First-principles data

| Compound | Space group | Theory | Result | observed |
|---|---|---|---|---|
| cubic SrAu | Pm-3m, cubic | DFT (PBEsol) | average volume per atom 26.5 Å³/atom | SrAu (P21/m): volume 29.10 Å³/atom (diffraction) |
| cubic La4As3 | I-43d, cubic | r2SCAN meta-GGA | average volume per atom 28.0 Å³/atom | - |
| hexagonal SnF | P6/mmm, hexagonal | a learned potential, on a structure that the potential relaxed and DFT didn't | V_MLIP (MLIP-relaxed geometry, not DFT-relaxed) 22.10 Å³/atom; ΔEf with both energy and relaxation from an ML potential instead of DFT -1.585 eV/atom; MLP-predicted formation energy with respect to competing phases for a structure relaxed by the MLP only, without DFT 190 meV/atom | - |
| rhombohedral AgScTe2 | R-3m, rhombohedral | r2SCAN+rVV10 | ΔHf -0.86 eV/atom | - |
| Rb2P3 | Fmmm | r2SCAN+rVV10 | calculated Kane energy at the minimum direct band gap 0.04 eV; calculated optical absorption edge minus bandgap 0.47 eV | - |
| tetragonal LaFeN2 | I-42d, tetragonal | r2SCAN+rVV10 | density ρ 6.56 g/cc; energy relative to competing phases 238 meV/atom; E_coh 5.51 eV/atom | - |
| tetragonal BaHg2Tl6 | P4/mmm, tetragonal | r2SCAN+rVV10 | solar absorptance αs (flat surface) 24 %; LSPR quality factor −ε′/ε″ (λ = 633 nm) 1.05; reflectance (633 nm) 77 %; T_vis (daylight, 10 nm thick film) 25 %; difference in reflectivity between polarization directions at a wavelength of 633 nm 0 points; intermediate principal plasma energy normalized to the largest 1 | - |
| TiAl3-type Pd3In | I4/mmm | r2SCAN meta-GGA | magnetic moment 0.00 μB/atom | - |